According to r2SCAN+rVV10, phosphorus [No. 164] has an exfoliation energy of 15.4 meV/Å², an exfoliation energy of 71 meV/atom, a layer ionisation energy of 6.42 eV and a layer electron affinity of 4.26 eV.
At the r2SCAN with HSE06 band edges level, Pd at an interstitial site (Pd$_{i}$) in wurtzite aluminum nitride [No. 186] (in the growth that favours it most) shows a formation energy with Fermi level at valence band top (charge -3) of 24.87 eV.
According to r2SCAN, a neutral vacancy on the P sublattice (VP) in InAl$_3$P$_4$ [No. 215] (P-rich) has a unrelaxed formation energy of 4.69 eV and a change of net moment of 1 μB.
At the r2SCAN with HSE06 band edges level, Nb at the W position (NbW) in ScWN$_3$ [No. 161] shows a transition level above valence band (+3/-1) of 0.95 eV and a transition level below conduction band (+3/-1) of 1.49 eV.
At the r2SCAN with HSE06 band edges level, Pb on Bi's site in kyawthuite (BiSbO4) [C2/c] shows a unpaired electrons (charge +1) of 0.00, a unpaired electrons (charge 0) of 1 and a unpaired electrons (charge -1) of 0.00.
At the r2SCAN with HSE06 band edges level, Cr at the Sc position (CrSc) in Lu$_3$ScO$_6$ [No. 148] (site 3a at 0 0 0, in the growth that favours it most) (remark: Its formation energy is below zero at every Fermi level, so either the crystal takes up this defect in bulk, or a competing phase that would limit it isn't listed) shows a formation energy with Fermi level at valence band top (charge +3) of -3.29 eV, a formation energy with Fermi level at valence band top (charge +2) of -3.07 eV, a formation energy with Fermi level at valence band top (charge +1) of -2.16 eV, a formation energy with Fermi level at valence band top (charge 0) of -0.22 eV and a formation energy with Fermi level at valence band top (charge -1) of 5.40 eV.
At the r2SCAN+U+rVV10 level, Mn$_5$(TeO$_3$)$_4$Cl$_2$ [No. 14] shows a volume of 16 Å³/atom. As measured, it has a volume of 15.94 Å³/atom (293 K, diffraction).
According to r2SCAN+rVV10 with HSE06 band edges, Hf at the W position (HfW) in 2H-tungsten disulfide [No. 194] (in the growth that favours it most) has a formation energy with Fermi level in mid gap of 1.16 eV.
According to r2SCAN, a (111)-oriented surface of YCr$_2$Al$_{20}$ [No. 227] (terminated by 3 Al over CrAl$_3$ and, on the other side, terminated by Y over 3 Al) has a mean surface energy of 1.04 J/m² and a mean tensile surface stress averaged over directions of 2.4 N/m.
According to r2SCAN+rVV10, a neutral P vacancy in Ba3P4 [Fdd2] (site 16b at 0.1 0.17 0.98, P-rich) has a defect formation energy of 1.7 eV.
At the r2SCAN with HSE06 band edges level, a native Sc interstitial (Sc$_{i}$) in scandium tungstate [No. 60] (remark: further charges may be stable) shows a unpaired electrons (charge +3) of 0.00, a unpaired electrons (charge +2) of 1 and a unpaired electrons (charge -1) of 2.
At the HSE06 level, a (100)-oriented surface of NH$_4$K$_5$Zn$_4$Sn$_5$S$_{17}$ [No. 119] (terminated by S over 2 K, Sn and ZnS$_5$, from the bulk band edges) shows an electron affinity of 2.9 eV.
At the DD-RSH-CAM level, Li at an interstitial site (Li$_{i}$) in palladium thiophosphate [No. 164] (remark: further charges may be stable) shows a transition level above valence band (+1/0) of 2.30 eV and a transition level below conduction band (+1/0) of 0.95 eV.
According to r2SCAN with HSE06 band edges, C at the P position (CP) in Ga$_7$AlP$_8$ [No. 216] (site 16e at 0.38 0.38 0.38, in the growth that favours it most) has a formation energy with Fermi level in mid gap of 1.15 eV.
According to r2SCAN, the (11-20) surface of Ag3AsSe3 [R3c] (ending in Ag over AgSe) has a surface energy of 0.3 J/m2.
According to r2SCAN with HSE06 band edges, F on Se's site in CoPSe [Pbca] (in the growth that favours it most) (remark: further charges may be stable) has a formation energy with Fermi level at valence band top (charge +1) of 1.40 eV and a formation energy with Fermi level at valence band top (charge 0) of 2.52 eV.
According to HSE06, a Te-on-Cd antisite (TeCd) in MgCd$_4$Te$_5$ [No. 160] (site 3a at 0 0 0.4) has a transition level above valence band (+2/+1) of 0.18 eV, a transition level below conduction band (+2/+1) of 1.60 eV, a transition level above valence band (+1/0) of 0.42 eV, a transition level below conduction band (+1/0) of 1.36 eV, a transition level above valence band (0/-2) of 1.33 eV and a transition level below conduction band (0/-2) of 0.45 eV.
According to r2SCAN with HSE06 band edges, Mg at the Y position (MgY) in Sr$_6$YAl(BO$_3$)$_6$ [No. 148] (remark: further charges may be stable) has a transition level above valence band (0/-1) of 1.63 eV and a transition level below conduction band (0/-1) of 5.19 eV.
According to r2SCAN+rVV10 with HSE06 band edges, Hf on Ti's site in Hf2TiS6 [C2/m] (in the growth that favours it most) (remark: Its formation energy is below zero at every Fermi level, so either the crystal takes up this defect in bulk, or a competing phase that would limit it isn't listed) has a formation energy with Fermi level at valence band top (charge 0) of -0.14 eV.
At the HSE06 level, interstitial Mo in monoclinic HfO2 [P21/c] (remark: further charges may be stable) shows a transition level above valence band (+3/+2) of 2.79 eV, a transition level below conduction band (+3/+2) of 2.92 eV, a transition level above valence band (+2/+1) of 3.38 eV, a transition level below conduction band (+2/+1) of 2.34 eV, a transition level above valence band (+1/0) of 4.37 eV and a transition level below conduction band (+1/0) of 1.35 eV.
At the r2SCAN level, a (10$\bar{1}$0)-oriented surface of ThNiIn [No. 189] (terminated by a half layer of ThNiIn over In) shows a work function of 3.8 eV.
At the r2SCAN with HSE06 band edges level, Ti at the Ta position (TiTa) in Sr$_2$RhTaO$_6$ [No. 87] (remark: further charges may be stable) shows a unpaired electrons (charge 0) of 1 and a unpaired electrons (charge -1) of 0.00.
At the HSE06 level, Ga at the Si position (GaSi) in hexagonal tungsten disilicide [No. 180] shows a transition level above valence band (0/-1) of 0.00 eV and a transition level below conduction band (0/-1) of 0.44 eV.
According to r2SCAN, a (111)-oriented surface of La$_{21}$Mn$_8$C$_{12}$Sb$_7$ [No. 225] (terminated by 3 Sb over 3 La and, on the other side, terminated by 3 Mn over 3 C) has a mean surface energy of 0.95 J/m² and a mean tensile surface stress averaged over directions of 0.6 N/m.